DFT results

| Compound | Space group | Case | Functional | Remark | Highest-frequency Γ mode without LO–TO splitting [1/cm] | expt. |
|---|---|---|---|---|---|---|
| orthorhombic Cr2MoNb2Ta | Cmmm | (010) plane strained biaxially by -2.4% | GGA-PBEsol | without LO-TO splitting | 285 | - |
| tetragonal AlNbPd2 | P4/mmm | at a pressure of 6 GPa | r²SCAN | without LO-TO splitting | 332 | - |
| cubic AlO3Sr | Pm-3m | +1.5% [110]/[001] shear strain | GGA-PBEsol | without LO-TO splitting | 636 | - |
| zircon-type AsGdO4 | - | +1.12% [110]/[001] shear strain | GGA-PBEsol | without LO-TO splitting | 847 | unstrained AsGdO4 (I41/amd): highest zone-centre phonon = 887 cm⁻¹ (polarised Raman) |
| orthorhombic ordered MgS0.6Se0.2Te0.2 | Imm2 | - | GGA-PBEsol | without LO-TO splitting | 371 | - |
| orthorhombic ordered Sn0.5Ge0.5 | Imm2 | +2.25% [010]/[100] shear strain | PET-MAD-S 1.6+D3(BJ) (machine-learned potential) | without LO-TO splitting | 250 | - |
| tetragonal CoIrW2 | I4/mmm | - | MACE-MPA-0 (machine-learned potential) | without LO-TO splitting | 184 | - |
| CdThF6 | Fm-3m | - | GGA-PBEsol | without LO-TO splitting | 584 | - |
| tetragonal IrZr2 | I4/mcm | - | rev-vdW-DF2 | without LO-TO splitting | 205 | - |
| tetragonal CrHf2In | P4/mmm | +0.8% uniaxial strain parallel to [100] | r²SCAN | without LO-TO splitting | 217 | - |
| two-layer pseudowollastonite (CaO3Si) | - | (001) plane strained biaxially by -1% | r²SCAN | without LO-TO splitting | 1175 | - |
| gamma-InSe | R3m | at 4 GPa | r2SCAN+D3(BJ) | without LO-TO splitting | 246 | InSe (γ (3R), R3m) at ambient pressure: highest zone-centre phonon = 225 cm⁻¹ (single crystal, A1 nonpolar mode, Raman scattering) |
| rhombohedral ordered Hg0.4Cd0.6S | R3m | - | r²SCAN | without LO-TO splitting | 290 | - |
| Cu2CdVS2Se2 | Fmm2 | - | SevenNet-0 (machine-learned potential) | without LO-TO splitting | 353 | - |
| rhombohedral Bi2S3 | R-3c | +1.6% uniaxial strain parallel to [0001] | SOGGA | without LO-TO splitting | 286 | - |
| trigonal MgS4Se2Zn5 | P3m1 | (0001) plane strained biaxially by +2% | r²SCAN | without LO-TO splitting | 384 | - |